First-principles data

[DFT (PBEsol)] tetragonal PdNiGe2 [P4mm]: density of states at the Fermi level = 0.293 states/eV per atom, mean Fermi velocity = 6.563 10⁵ m/s
[MACE-MPA-0+D3(BJ) (machine-learned potential)] monoclinic BAl2As2Sb [Cm] (remark: without LO-TO splitting): top optical phonon = 441 cm-1
[DFT (PBEsol)] L10 FePt [P4/mmm]: volume = 13.5 Å³/atom; vs lab value: volume = 13.70 Å³/atom (diffraction)
[PW91] AgInAsCl [I212121] (remark: doubtful: the gap is so narrow that the bands may be crossed or inverted): calculated smallest direct gap = 0.387 eV
[DFT (PBEsol)] tetragonal ordered PbZr0.5Ti0.5O3 [P4mm], (100) in-plane biaxial strain of -1%: volume = 13.4 Å³/atom
[DFT (PBE)] Ba2ZrNbO6 [P4/mmm]: energy of formation = -3.02 eV/atom
[DFT (PBE)] Sc4AlN5 [I4/mmm], at 5 GPa: volume = 10.7 Å³/atom
[DFT (PBEsol)] trigonal GeSi2 [P-3m1], (0001) in-plane biaxial strain of -2% (remark: doubtful: the gap is so narrow that the bands may be inverted): mean electron mass = 0.28 m_e